Computed values

MACE-MPA-0 (machine-learned potential) run on ZrHf5C6 (C2/m, no. 12) (remark: without LO-TO splitting) finished: highest zone-center phonon = 649 cm⁻¹
GGA-PBEsol run on K2TlBiCl6 (Fm-3m, no. 225) (remark: without LO-TO splitting) finished: highest zone-center phonon = 269 cm⁻¹
SevenNet-l3i5 (machine-learned potential) run on rock-salt InSb (Fm-3m) (remark: without LO-TO splitting) finished: highest zone-center phonon = 39 cm⁻¹; vs observed: InSb (zinc blende, F-43m): highest zone-centre phonon = 180 cm⁻¹ (Raman spectroscopy)
PET-OMat-S (machine-learned potential) run on PbTaCSn (P3m1) (remark: without LO-TO splitting) finished: highest zone-center phonon = 636 cm⁻¹
r²SCAN run on ordered Sn0.125Ge0.875 (Pmm2, no. 25) (remark: without LO-TO splitting) finished: highest zone-center phonon = 284 cm⁻¹; vs observed: Sn0.125Ge0.875 (alloy, diamond cubic, biaxially strained, Fd-3m): highest zone-centre phonon = 295 cm⁻¹ (film, 125 K, Raman spectroscopy)
rigid-ion Morse (force field) run on ZrSiO4 (Cmmm, no. 65), with the lattice vectors of TiSiO4 (remark: without LO-TO splitting) finished: highest zone-center phonon = 1174 cm⁻¹; vs observed: unstrained ZrSiO4 (zircon, tetragonal, I41/amd): highest zone-centre phonon = 1008 cm⁻¹ (Raman spectroscopy)
PET-OMat-S (machine-learned potential) run on Os (P6_3/mmc, no. 194), -1% uniaxial deformation along [11-20] (remark: without LO-TO splitting) finished: highest zone-center phonon = 207 cm⁻¹
PET-OMAD-S (machine-learned potential) run on ordered Ta0.375Nb0.625N (Pm, no. 6) (remark: without LO-TO splitting) finished: highest zone-center phonon = 662 cm⁻¹
GGA-PBE run on In3B2N5 (R3m, no. 160) (remark: without LO-TO splitting) finished: highest zone-center phonon = 1232 cm⁻¹
MACE-MPA-0 (machine-learned potential) run on Mn2Fe3CoNi4 (P4mm) (remark: without LO-TO splitting) finished: highest zone-center phonon = 253 cm⁻¹
PET-OMat-S (machine-learned potential) run on Ge2SSe, sheet (remark: doubtful: it relaxed to a cell whose proportions differ from the given one's by over 8%; without LO-TO splitting) finished: highest zone-center phonon = 301 cm⁻¹
PET-OMat-S (machine-learned potential) run on hcp Ag (P63/mmc), +0.75% biaxial strain in the (0001) plane (remark: without LO-TO splitting) finished: highest zone-center phonon = 160 cm⁻¹